DFT results

* trigonal Al2Ti4CN [P-3m1, no. 164]: PBEsol ΔH_f -1.03 eV atom⁻¹
* monoclinic CSn3 [Pm, no. 6]: PET-OMAD-S (machine-learned potential) ΔH_f 0.52 eV atom⁻¹
* brannerite-type CdV2O6 [C2/m]: PBEsol ΔH_f -2.16 eV atom⁻¹
* hexagonal SnCaLi [P63/mmc, no. 194]: PBEsol ΔH_f -0.45 eV atom⁻¹
* cubic chromium phosphide [Fm-3m, no. 225]: PBEsol ΔH_f -0.20 eV atom⁻¹ [measured: CrP (Pnma): formation enthalpy = -124 kJ/mol (give or take 0.044, at 298 K, by chemical transport)]
* In3AlPSb3 [R3m]: PBEsol ΔH_f -0.01 eV atom⁻¹
* tetragonal zirconia [I4/m, no. 87]: PBEsol ΔH_f -3.42 eV atom⁻¹ [measured: ZrO2 (baddeleyite, P21/c): formation enthalpy = -1097.5 kJ/mol (298 K)]
* tetragonal sodium peroxide [P4/mmm, no. 123]: PBEsol+D3(BJ) (remark: doubtful: it includes the strain energy of another functional's geometry) ΔH_f -0.78 eV atom⁻¹ [measured: Na2O2 (P-62m): formation enthalpy = -510.9 kJ/mol, or -1.324 eV/atom (298 K)]
* orthorhombic tantalum pentoxide [Cmmm, no. 65], Cmmm starting structure: RPBE ΔH_f -2.66 eV atom⁻¹ [measured: Ta2O5 (phase not stated): formation enthalpy = -2040 kJ/mol (298 K)]
* tetragonal GeSiO4 [P-421m, no. 113]: MACE-MPA-0 (machine-learned potential) ΔH_f -2.27 eV atom⁻¹
* cubic CoIn [Pm-3m, no. 221]: PBEsol ΔH_f 0.09 eV atom⁻¹
* L11 CuPt: LDA ΔH_f -0.15 eV atom⁻¹